SrCaSb4 (P-1, #2), under biaxial strain of -0.5% in the (001) plane by PBEsol -> V/N 29 Å^3/atom
La2Te2S (R-3m, #166) by r2SCAN+D3(BJ) -> lattice parameter a 4.486 angstrom, c 30.56 angstrom, ρ 5.285 g/cm3, mean distance to the closest neighbouring atom 3.097 angstrom, average distance d_avg from Te to the 3 nearest atoms 3.089 angstrom
ZnSiN2 (R3m, #160), applied [1-100]–[0001] shear of +4.5% by DD-r2SCANH -> calculated minimum direct energy gap 2.365 eV
Sc3PdGa2 (P4/mmm) by PBEsol -> calculated bandgap 0.0 eV
Hf3Te2 (I4/mmm, #139) by r2SCAN -> DOS near EF (about ±0.2 eV) 0.425 states/eV per atom
Ta3AlC2 MAX phase by PET-OMAD-S (machine-learned potential) (remark: without LO-TO splitting) -> ω_max(Γ) 653 cm^-1
Ti2NbAl3 (P-3m1) by PBEsol -> formation energy -0.3 eV atom⁻¹
Cs2LiIrBr6 (P-3m1, #164) by r2SCAN (remark: without LO-TO splitting) -> ω_max(Γ) 269 cm^-1
LuSb2O4Cl (P4/mmm) by r2SCAN -> calculated minimum direct energy gap 1.879 eV
In5P2As3 (I-4m2, #119) by HSE06 -> calculated bandgap 0.7 eV; vs measured: In5P2As3 (alloy, F-43m): band gap = 0.79 eV (film, 77 K, photoluminescence)
LiAuC2 (P-6m2, #187) by r2SCAN -> lattice parameter a 3.785 angstrom, c 5.201 angstrom, ρ 5.866 g/cm3, mean distance to the closest neighbouring atom 1.683 angstrom, average distance d_avg from Li to the 6 nearest atoms 2.271 angstrom
BaSnO3 (C2/m, #12) by AK13 -> mean high-frequency relative permittivity 3.509, n∞ (orientational average) 1.873; vs measured: BaSnO3 (Pm-3m): electronic permittivity = 3.39 (single crystal, 298 K, melt-grown, ellipsometry); BaSnO3 (cubic perovskite, Pm-3m): refractive index = 2.35 (single crystal, at 355 nm)